Simulation summary

We ran GGA-PBEsol on the (11-20) surface of ZrAgAl in P63/mmc (4.5 Å film) and found that its electron work function is 4.42 eV.
We ran HSE on the (10-11) surface of BaSi2 in P6/mmm (17.3 Å film) and found that its electron work function is 3.07 eV.
When Ni5In (100) in No. 65 (7.3 Å thin film) is calculated with AM05, the electron work function is 4.48 eV.
When the (101) surface of Ir3Si in I4/mcm (6.6 Å film) is calculated with r2SCAN+SOC, the electron work function is 5.11 eV.
We ran GGA-PBEsol on LuCuAs2 (100) in No. 129 (9.5 Å thin film) and found that its electron work function is 4.40 eV.
We ran DFT-LDA on a (001) film of Ba2LaO3 (about 12 Å thick (on the ordered crystal's own axes)) and found that its electron work function is 2.56 eV.
We ran r²SCAN on a (0001) film of TiZn3 (approx. thickness 8 Å, Cd instead of the outermost Zn) (remark: doubtful) and found that its electron work function is 4.13 eV.
We ran HSE on the (110) surface of Ru2Rh2NiAl5 in P4mm (6.3 Å film) and found that its electron work function is 4.78 eV.
We ran HSE03 on the neutral point defect Va_Te (next to 2 Ti and 1 Zr) in a sheet of Zr2TiTe6 (27 atoms per supercell) and found that its electron work function is 4.75 eV.
When L12 YbTl3 (111) (10.9 Å thin film) is calculated with r²SCAN, the electron work function is 3.67 eV.
We ran HSE on NbW (010) in No. 65 (6.8 Å thin film) and found that its electron work function is 4.83 eV.
When MnCoNi2 (100) in No. 139 (3.5 Å thin film) is calculated with N12, the electron work function is 4.18 eV.
When CoPdNi5 (11-20) in No. 160 (5.0 Å thin film) is calculated with GGA-PBEsol, the electron work function is 4.63 eV.
We ran optPBE-vdW on a (100) film of IrZn8 (roughly 8 Å in thickness, a {110} face of the cubic parent, outermost zinc substituted with cadmium) and found that its electron work function is 4.18 eV.
When the (110) surface of ScHfN2 in P4/mmm (9.0 Å film) is calculated with r2SCAN+D3(BJ)+SOC (remark: doubtful), the electron work function is 1.94 eV.
When BaAuGe2 (100) in No. 63 (11.8 Å thin film) is calculated with GGA-PBEsol, the electron work function is 3.39 eV.
We ran HSE on MgLaZnIn (110) in No. 216 (10.2 Å thin film) and found that its electron work function is 3.75 eV.
When PdNiAuIn2 (11-20) in No. 156 (4.3 Å thin film) is calculated with vdW-DF-C09, the electron work function is 4.36 eV.
When a (10-10) film of Fe2Ge (approx. thickness 11 Å, Pt instead of the outermost Fe) is calculated with HSE12s (remark: doubtful), the electron work function is 4.93 eV.
We ran BEEF-vdW on a (110) film of CaLa (about 10 Å thick ({100} on the underlying cubic axes)) and found that its electron work function is 2.96 eV.
When the (100) surface of Cu8Ge in I4/mmm (3.8 Å film) is calculated with vdW-DF3-opt1, the electron work function is 4.48 eV.
When the (100) facet of Hf2Si (dihafnium silicide) in No. 140 (6.5 Å thin film) is calculated with r²SCAN, the electron work function is 2.87 eV.
When Co5Al (10-10) in No. 189 (3.7 Å thin film) is calculated with HSE (remark: doubtful: the cells may be in different spin or electronic states, so their differences needn't come from the stated change), the electron work function is 3.98 eV.
We ran HSE on a (100) film of YbRu2Si2 (about 8 Å thick, with Au for the outermost Ru) and found that its electron work function is 4.22 eV.
We ran GGA-PBEsol on HfGa2 (100) in No. 65 (5.9 Å thin film) and found that its electron work function is 4.15 eV.
We ran r2SCAN+SOC on MgZr3Ti2 (110) in No. 123 (6.4 Å thin film) and found that its electron work function is 3.67 eV.
We ran HSE on a (110) film of Ti3V (approx. thickness 11 Å, Zr instead of the outermost Ti) and found that its electron work function is 2.91 eV.
When YIrZn (100) in No. 63 (8.3 Å thin film) is calculated with HSEsol, the electron work function is 3.37 eV.
When the (311) facet of Pd (palladium) (10.5 Å thin film) is calculated with r2SCAN+SOC, the electron work function is 4.87 eV. As measured, Pd (fcc, Fm-3m) has a work function of 5.12 eV.
When LaScZn2 (110) in No. 123 (9.7 Å thin film) is calculated with v2-sregTM, the electron work function is 3.40 eV.
We ran DFT-LDA on a sheet of 4Hb-tantalum disulphide (3 monolayers) and found that its electron work function is 5.35 eV. In experiments on TaS2 (P-3m1), the work function is 5.2 eV.
When Ti3WAl2C2 (11-20) in No. 156 (6.0 Å thin film) is calculated with r²SCAN, the electron work function is 3.48 eV.